Experimentally, Tl3TaS4 (I-43m) has a band gap of 2.6 eV. When cubic Tl₃TaS₄ (I4̄3m, #217) is calculated with PBE+D3, the calculated band gap is 2.51 eV.
In experiments on SmS (Fm-3m), a = 5.97 Å. We ran RPBE on NaCl-type samarium monosulfide (4f electrons not frozen in the core) and found that its unit-cell parameter a is 5.904 Å.
We ran RPBE on Ruddlesden-Popper Ba₂ZrS₄ and found that its E_f is -1.87 eV/atom.
Experiment gives Ga4SnSe7 (Pc) a = 7.577, b = 6.666, c = 13.023 Å (293 K, X-ray diffraction, on the paper's own axes). When monoclinic Ga₄SnSe₇ (Pc, #7) is calculated with HSEsol, the unit-cell parameter a is 7.559 Å, the unit cell dimension b is 6.662 Å, the c is 13.008 Å and the β is 106.66 deg.
Experimentally, CaC2 (I4/mmm) has a formation enthalpy of -62.7 kJ/mol (298 K). We ran optB88-vdW on tetragonal calcium carbide (I4/mmm, #139) and found that its E_f is -0.17 eV/atom.
We ran DFT (PBE) on chalcopyrite cadmium silicon arsenide (I4̄2d, #122) and found that its volume is 24.6 Å³/atom.
In the lab, CsCl (Pm-3m) shows a formation enthalpy of -443.04 kJ/mol (298 K). When alpha-cesium chloride (Pm3̄m, #221) is calculated with optB86b-vdW, the E_f is -2.21 eV/atom.
As measured, NiS (R3m) has a cohesive energy of 4.12 eV per atom (millerite). We ran DFT (r2SCAN) on millerite (nickel(II) sulfide) and found that its cohesive energy is 4.26 eV/atom.
In the lab, Na3AlF6 (P21/c) shows a static permittivity of 8.13 (cryolite). When Na3AlF6 (P21/c) is calculated with r2SCAN0, the static εr is 6.0.
Experimentally, CsF (Fm-3m) has a refractive index of 1.469 (extrapolated to infinite wavelength, coordination number 6). We ran DFT (r2SCAN) on rock-salt CsF (Fm-3m) (on the r2SCAN+rVV10 structure) (remark: of the electrons alone, at long wavelengths) and found that its index of refraction (n) is 1.52 and its optical anisotropy Δn is 0.000.
Experimentally, K3Nb2AsSe11 (Cc) has a volume of 27.76 Å³/atom (diffraction). We ran r2SCAN+D4 on K3Nb2AsSe11 (Cc) and found that its volume is 28.0 Å³/atom.
Experiment gives CsPbCl3 (Pm-3m) a bulk modulus of 20.5 GPa (cubic perovskite, single crystal, 323 K, adiabatic, Hill average from single-crystal elastic constants, ultrasonic pulse). We ran AFQMC, under hydrostatic pressure on cubic CsPbCl3 (Pm-3m) (on the r2SCAN+rVV10 structure) (remark: in a supercell of 5 atoms, carried to the infinite crystal by the RPA) and found that its K0 is 25 GPa.